Computed values

HSE06+D3(BJ) run on 3R-WS2 (R3m, no. 160), uniaxial strain ∥ [1-100]: +1.2% finished: computed min. direct gap = 2.288 eV; vs expt.: unstrained WS2 (3R, R3m): smallest direct gap = 2.06 eV (77 K, A exciton transition energy, exciton binding not added)
HSE06 run on orthorhombic GeS, uniaxial strain ∥ [001]: +1.6% finished: computed min. direct gap = 1.823 eV; vs expt.: unstrained GeS (Pnma): smallest direct gap = 1.7 eV (single crystal, 20 K, photoreflectance)
GGA-PBEsol run on NaLi2PBr6 (R-3, no. 148) finished: computed min. direct gap = 2.849 eV
r²SCAN run on B2 CaO finished: computed min. direct gap = 3.582 eV; vs expt.: CaO (phase not stated): smallest direct gap = 6.88 eV (2 K, at X)
LDA run on alpha-cristobalite GeO2 (P41212) finished: computed min. direct gap = 3.405 eV; vs expt.: GeO2 (rutile, P42/mnm): band gap = 4.68 eV (10 K, optical absorption)
LC-ωPBE run on SrCdH2O2F2 (Pm, no. 6) finished: computed min. direct gap = 10.56 eV
r²SCAN run on tin silicide SnSi5 (I-4m2, no. 119), uniaxial strain ∥ [110]: +3.6% finished: computed min. direct gap = 0.279 eV
GLLB-SC run on beryllium zinc telluride BeZn3Te4 (I-42m, no. 121) finished: computed min. direct gap = 2.676 eV
WC run on LiZrPdIn intermetallic (F-43m, no. 216), keeping the LiTiPdIn lattice finished: computed min. direct gap = 1.179 eV
HSE06 run on rock-salt CdS (Fm-3m), -0.5% uniaxial strain along [110] finished: computed min. direct gap = 2.738 eV; vs expt.: unstrained CdS (P63mc): band gap = 2.5 eV
HSE06 run on tantalum oxide Ta2O5 (Cmmm, no. 65) finished: computed min. direct gap = 4.227 eV; vs expt.: Ta2O5 (Amm2): band gap = 4.0 eV (powder, diffuse reflectance)
SG4 run on cesium rubidium magnesium hydride Cs2RbMg3H9 (R-3m, no. 166), uniaxial strain ∥ [11-20]: -2% finished: computed min. direct gap = 3.330 eV